With hybrid DFT (HSE06), we obtain for double perovskite cesium sodium bismuth chloride an E_form of -1.7 eV per atom.
With SCAN, we obtain for hexagonal Pd₂Ge (P6̄2m, #189) an E_form of -0.6 eV per atom.
With rVV10, we obtain for sphalerite zinc telluride an E_form of -0.4 eV per atom. Measurements on ZnTe (F-43m) find a formation enthalpy of -120 kJ/mol (zincblende (B3), 298 K).
With BLYP, we obtain for BiTeI (P3m1) (remark: it relaxed far from the starting structure) an E_form of -0.4 eV per atom. In the lab, BiTeI (P3m1) shows a formation enthalpy of -82.58 kJ/mol, or -0.2853 eV/atom (298 K, EMF data of Aliev and Babanly 2008).
With HSE06+D3, we obtain for Sr-122 (I4/mmm, #139) an E_form of -0.7 eV per atom.
Calculations on Cs₂CuNbSe₄ (Fddd, #70) with DFT (r2SCAN) yield an E_form of -1.2 eV per atom.
Calculations on 2H-WSe2 (P63/mmc) with optB88-vdW yield an E_form of -0.5 eV per atom. Experiment gives it a formation enthalpy of -185.5 kJ/mol, or -0.6409 eV/atom (powder, 298.15 K, fluorine combustion calorimetry).
Calculations on PbCl2-type stannous chloride with SCAN yield an E_form of -1.1 eV per atom. In experiments on it, the formation enthalpy is -325.1 kJ/mol (298 K).
Calculations on stannite copper zinc germanium selenide with vdW-DF2 yield an E_form of -0.4 eV per atom.
Calculations on BaHgS₂ (Pmc2₁, #26) with r2SCAN-L yield an E_form of -1.3 eV per atom.
With DFT (r2SCAN), we obtain for Cd₄P₂I₃ (Pbca, #61) an E_form of -0.5 eV per atom.
Calculations on NdAlGe (I4₁md, #109) with SCAN yield an E_form of -0.8 eV per atom.
With PBE0, we obtain for CuAs2O4 (P42/mbc) an E_form of -1.1 eV per atom.
With rev-vdW-DF2, we obtain for YCo₃B₂ (P6/mmm, #191) an E_form of -0.5 eV per atom.
With rVV10, we obtain for NdIr₂ (Fd3̄m, #227) an E_form of -0.7 eV per atom. Experiment gives it a formation enthalpy of -202.8 kJ/mol (powder, direct synthesis calorimetry).
With revPBE, we obtain for hexagonal lutetium manganite (P6₃cm, #185) an E_form of -2.5 eV per atom.